cubic LiRhAl2 (space group Fm-3m) was studied in PET-OMAD-S (machine-learned potential), where its volume per atom equals 13.3 Å3/atom. In experiments on it, the volume is 13.35 Å³/atom (diffraction).

AgCuBr2 (space group P3m1) (+0.5% biaxial strain in the (0001) plane) was studied in DFT-PBE, where its εzz (z normal to the (0001) plane) equals -0.486 %.